DFT results

We ran TPSS on monoclinic Al3BN3P [Cm] and found that its density of electronic states g(E) within roughly 0.2 eV on either side of the Fermi level is 0.026 states/eV per atom. We ran DFT-r2SCAN on tetragonal Nb2CaSrO6 [P4/mmm] and found that its density is 5.241 g/cm^3, its mean nearest-neighbor separation is 2.169 Å, its a-axis lattice constant is 4.018 Å, its c lattice constant is 8.035 Å and its mean Nb-site bond distance (CN = 6) is 2.009 Å. When Nb2FeCoNi2GaAl [Pmm2] is calculated with SevenNet-0 (machine-learned potential), the lowest Γ-point phonon frequency excluding acoustic modes (imaginary reported as negative) is -64.92 cm^-1. When monoclinic C4H3N3 [Pc] (+1.5% strain applied along the [001] axis) is calculated with r2SCAN+D3(BJ)-ATM, the V/N is 11 Å³ per atom. In the lab, unstrained C4H3N3 (Pc) shows a volume of 10.74 Å³/atom (158 K, diffraction). When ZrTi5AlAs2 [Amm2] is calculated with DFT-r2SCAN, the a-axis lattice constant is 3.663 Å, the cell length b is 12.02 Å, the c lattice constant is 7.014 Å, the density is 5.458 g/cm^3 and the mean nearest-neighbor separation is 2.625 Å. We ran r2SCAN+D3(BJ) on trigonal ordered MoS0.5Se1.5 [P3m1] ((0001) plane strained biaxially by -3%) and found that its lowest Γ-point phonon frequency excluding acoustic modes (imaginary reported as negative) is 28.45 cm^-1. When triclinic C24H18N6 [P-1] (0.5 GPa) is calculated with HSE06+D3, the a-axis lattice constant is 6.750 Å, the cell length b is 8.369 Å, the c lattice constant is 9.455 Å, the density is 1.419 g/cm^3, the mean nearest-neighbor separation is 1.153 Å and the minimum distance from H to its nearest neighbors is 1.019 Å. Measurements on C24H18N6 (P-1) find a = 6.899, b = 8.655, c = 9.67 Å (single crystal, 298 K, single-crystal X-ray diffraction, on the paper's own axes). We ran r2SCAN+D3(BJ) on orthorhombic SiCl2F3I [Cmce] and found that its m_e* is 1.75 m_0. When tetragonal Al4CN2O [I-42m] is calculated with RPA@r2SCAN, the formation energy is -1.5 eV per atom. When cubic ZnCa3O [Pm-3m] is calculated with DFT-r2SCAN, the bulk modulus is 51 GPa. We ran DFT-HSE06 on tetragonal In2Zn5O8 [I-4m2] and found that its density is 5.559 g/cm^3, its mean nearest-neighbor separation is 1.974 Å, its a-axis lattice constant is 6.527 Å, its c lattice constant is 9.598 Å and its mean first-shell distance at the O site is 2.014 Å. We ran PET-OMat-S (machine-learned potential) on orthorhombic Al4CuNi3 [Pmmm] (remark: without LO-TO splitting) and found that its maximum zone-center phonon frequency (no LO-TO splitting) is 343 cm^-1. When trigonal ZrHf2Se4Te2 [P-3m1] is calculated with r2SCAN+D3(BJ), the V/N is 27 Å³ per atom. We ran AM05 on monoclinic Sn4CuCo2Ni [C2/m] (constrained to the NiAu2CuSn4 lattice) and found that its density of electronic states g(E) within roughly 0.2 eV on either side of the Fermi level is 0.812 states/eV per atom. We ran DFT-r2SCAN on monoclinic AlAg2 [C2/c] and found that its calculated band gap is 0.0 eV. We ran HSE12s on zinc-blende CdSe [F-43m] (+2.4% biaxial strain in the (110) plane, other dimensions held) and found that its calculated band gap is 1.4 eV. When unstrained CdSe (zincblende, F-43m) is measured, the band gap is 1.67 eV.